Calculated properties

[SG4] FrRbSe2S2 (C2/m): calculated band gap = 0.00 eV
[GW (G0W0 from r2SCAN)] Na2PtSe2 (Cmc21), +1.2% uniaxial deformation along [010]: calculated band gap = 2.09 eV
[DD-PBE0] BaSnO3 (Cmcm): calculated band gap = 4.14 eV [lab value: BaSnO3 (Pm-3m): band gap 3.0 eV]
[HISS] InAl2N3 (P3m1), +2.25% biaxial strain in the (10-10) plane, other dimensions held: calculated band gap = 2.64 eV
[WC] AlGa2N3 (Imm2): calculated band gap = 2.50 eV [lab value: AlGa2N3 (alloy, P63mc): band gap 4.09 eV (film, photoluminescence peak)]
[DSH+SOC] La3LuO6 (P3m1), +3.6% strain along [0001], no Poisson relaxation: calculated band gap = 6.49 eV
[AM05] Sc3CPb (Pm-3m), same cell size and shape as Sc3BPb: calculated band gap = 0.00 eV
[DFT-HSE06] B4P2AsSb (P-4m2), -4.5% strain along [001], no Poisson relaxation: calculated band gap = 1.08 eV
[DFT-PBEsol] Zr2Nb5 (R-3m): calculated band gap = 0.00 eV
[DFT-HSE06] NbGe (P63/mmc): calculated band gap = 0.00 eV
[r2SCAN+SOC] LaY2Au2Zn (I4mm): calculated band gap = 0.00 eV
[HSE06+D3(BJ)] Ga2S3 (C2/m): calculated band gap = 2.37 eV [lab value: Ga2S3 (Cc): band gap 2.8 eV]